First-principles data

| Formula | Space group | System | Theory | Remark | Result | lab value |
|---|---|---|---|---|---|---|
| Al2Sn2O7 | C2/c | - | mBEEF | - | effective mass of electrons 0.38 m0 | - |
| trigonal CoCuH6K2 | P-3m1 | - | N12-SX | - | calculated bandgap 2.62 eV | - |
| rhombohedral CdMg3Se2Te2 | R3m | - | HSE | - | crystallographic density D_x 4.073 g/cm^3; ⟨d_NN⟩ 2.655 angstrom; a 4.419 angstrom; c-axis length 43.28 angstrom; average distance from the Mg site to its 4 nearest neighbors 2.702 angstrom | - |
| tetragonal Ge4HfTa4TiZr2 | P4mm | -2% uniaxial strain along [100] | r²SCAN | - | mean density of states in a window of roughly ±0.4 eV centred on E_F 0.486 states/eV per atom; elastic strain energy 1.613 meV per atom; applied uniaxial stress (σ > 0 for tension) -1.462 GPa | - |
| chalcopyrite copper aluminium diselenide | - | +3% biaxial strain in the (100) plane, other dimensions held | DD-r2SCANH | - | calculated bandgap 2.04 eV | unstrained CuAlSe2 (chalcopyrite, I-42d): band gap = 2.7 eV (direct) |
| monoclinic GaO3Sb | Cm | - | GGA-PBEsol | - | volume per atom 12.9 Å3/atom | - |
| monoclinic BaCu2InSSe3 | Cm | -1.5% uniaxial strain along [010] | GGA-PBEsol | - | mean density of states in a window of roughly ±0.2 eV centred on E_F 0.367 states/eV per atom; elastic strain energy 1.219 meV per atom; applied uniaxial stress (σ > 0 for tension) -1.021 GPa | - |
| tetragonal Ni5PdPt4 | P4/mmm | - | HSEsol | - | calculated bandgap 0.00 eV | - |
| orthorhombic AlN2Ti | Pmma | - | HSE | doubtful: it includes the strain energy of another functional's geometry | ΔE relative to the P3m1 configuration -47.20 meV per atom | - |
| BaSrCo4O8 | P-3 | +3% uniaxial strain along [0001] | HSE | - | net spin moment 0.00 μB per atom | - |
| monoclinic Al5As4InP2 | Cm | on the lattice of InAl5P2Sb4 | HSE | - | calculated bandgap 1.30 eV | - |
| tetragonal As2CeRu2 | I4/mmm | +1% biaxial strain in the (001) plane | GGA-PBEsol | - | net spin moment 0.08 μB per atom | unstrained As2CeRu2 (I4/mmm): saturation moment per atom = 0.234 μB (powder, in a saturating field, along c, 2 K, high-field magnetisation along the easy axis) |
| rhombohedral manganese(II) hexafluorotitanate | R-3 | - | HSE | - | calculated bandgap 3.56 eV | - |
| RhIn2 | Fddd | - | N12 | - | calculated bandgap 0.00 eV | - |
| 1T-PtSe2 | P-3m1 | - | rev-vdW-DF2 | - | frequency of the lowest Γ-point optical mode (negative values denote imaginary frequencies) 158.9 1/cm | - |
| Mg2SnO3 | P2/m | - | rSCAN | - | R at 589 nm 21.44 %; refractive index at 589 nm 2.642; optical constant k at λ = 589 nm 0.433; refractive index at 193 nm 1.944; optical constant k at λ = 193 nm 1.012 | - |
| tetragonal MoO6W | P4mm | -2% biaxial strain in the (001) plane | r²SCAN | - | elastic strain energy 14.29 meV per atom; average in-plane stress (σ_xx + σ_yy)/2 (tensile > 0) -7.779 GPa | - |
| CoPt3Ti3Al | C222 | - | MACE-MPA-0 (machine-learned potential) | - | volume per atom 14.9 Å3/atom | - |
| orthorhombic O8SiSn3 | C222 | - | HSE | - | E_f -1.80 eV atom⁻¹ | - |
| RbIrSbO6 | P312 | +3.6% shear strain between [11-20] and [0001] | r²SCAN | - | ⟨d_NN⟩ 2.053 angstrom; minimum first-shell coordination distance d_min of Sb 2.004 angstrom; maximum distance from Sb to its first-shell neighbors 2.006 angstrom | - |
| cubic Fe2Hf | Fd-3m | on the lattice of HfMo2 | r2SCAN-L | - | mean density of states in a window of roughly ±0.2 eV centred on E_F 0.530 states/eV per atom; spin polarisation near the Fermi level -7.33 %; maximum atom-resolved spin moment 2.578 μB | - |
| orthorhombic CdCsLaTe3 | Cmcm | +0.75% uniaxial strain along [100] | HSE | - | calculated minimum direct band gap 2.502 eV; elastic strain energy 0.248 meV per atom; applied uniaxial stress (σ > 0 for tension) 0.281 GPa | - |
| trigonal CNVW | P3m1 | - | GGA-PBEsol | - | calculated bandgap 0.00 eV | - |
| triclinic Ag2GeS2Se2Sr | P1 | -1% biaxial strain in the (010) plane | GGA-PBEsol | - | volume per atom 23.1 Å3/atom | - |
| hexagonal Ni6ScZn | P-6m2 | - | SevenNet-l3i5 (machine-learned potential) | without LO-TO splitting | highest optical phonon frequency at Γ 269 1/cm | - |
| triclinic Bi2O5S | P1 | at 5 GPa | rMS-RPBEl | - | calculated bandgap 2.21 eV | - |
| CS2 | Cmce | at 4 GPa | BEEF-vdW | - | calculated minimum direct band gap 2.574 eV | - |
| triclinic C10H14MgN4O8 | P-1 | - | rVV10 | doubtful | effective mass of electrons 3.28 m0 | - |
| TaMo8 | I4/mmm | - | r²SCAN | - | volume per atom 15.9 Å3/atom | - |
| GeSb2Te4 | - | sheet, -2% uniaxial strain along a shortest lattice vector | GGA-PBEsol | doubtful | ionisation energy 4.93 eV | - |
| tetragonal AuIr2Zr | P4/mmm | -1% uniaxial strain along [001] | v2-sregTM | - | calculated bandgap 0.00 eV | - |
| MgZr2Pt9 | P4/mmm | +1% biaxial strain in the (110) plane | r²SCAN | - | a 4.005 angstrom; c-axis length 12.03 angstrom; crystallographic density D_x 16.89 g/cm^3; ⟨d_NN⟩ 2.804 angstrom; minimum first-shell coordination distance d_min of Zr 2.801 angstrom; maximum distance from Zr to its first-shell neighbors 2.887 angstrom | - |